rhombohedral sodium manganese trichloride (R-3) by MACE-MPA-0 (machine-learned potential) (remark: without LO-TO splitting) -> maximum zone-center phonon frequency (no LO-TO splitting) 218 1/cm
cubic Fe4HfRu (F-43m) by PBEsol (remark: without LO-TO splitting) -> maximum zone-center phonon frequency (no LO-TO splitting) 378 1/cm
orthorhombic AuSn2 (Pnnm) by r²SCAN -> average volume per atom 25 A^3/atom [measured: AuSn2 (Pbca): volume 23.72 Å³/atom (diffraction)]
cubic CuGaRhTi (F-43m), -2.4% isotropic strain within the (111) plane by r²SCAN -> D(E) averaged from about 0.2 eV below to about 0.2 eV above E_F 0.732 states/eV per atom, mean Fermi speed 3.048 10⁵ m/s, energy relative to the unstrained structure 15.64 meV atom⁻¹, average in-plane stress (tensile positive) -7.412 GPa